Ti3NbN4 [Pm-3m, No. 221] by GFN1-xTB (tight binding) => bulk modulus B 253 GPa
antifluorite dimagnesium stannide, biaxial ε_∥ = -1%, (001) plane by DFT-PBEsol => ρ_calc 3.666 g/cm3, mean NN distance 2.909 Å, minimum distance from Mg to its nearest neighbors 2.909 Å, maximum first-shell Mg–neighbour separation r_max 2.909 Å, relative change in the (001) interplanar spacing 0.740 %; vs experiment: unstrained Mg2Sn (antifluorite, Fm-3m): density = 3.6 g/cm³
Mo3Ni [Pm-3m, No. 221] by DFT-PBEsol => a-axis length 3.828 Å, ρ_calc 10.26 g/cm3, mean NN distance 2.707 Å
MgCdTe2 [Cm] by DFT-PBE => energy of mixing ΔE_mix (reference states: CdTe and MgTe, both in space group P63mc) 2.589 meV per atom
gallium monophosphide, biaxial ε_∥ = +0.8%, (001) plane by HSE06@PBE => calculated VBM–CBM gap 2.11 eV; vs experiment: unstrained GaP (F-43m): band gap = 2.26 eV (300 K)
GaAlBP3 [P3m1, No. 156] by DFT-PBEsol => electron effective mass 0.39 m0
NbWMoNi [F-43m, No. 216] by DFT (LDA) => C44 95.70 GPa, ν (Hill average) 0.421
YHg [Pm-3m, No. 221] by LAK => DOS within ~0.2 eV of E_F 0.715 states/eV per atom, mean magnitude of the group velocity on the Fermi surface 5.358 10⁵ m/s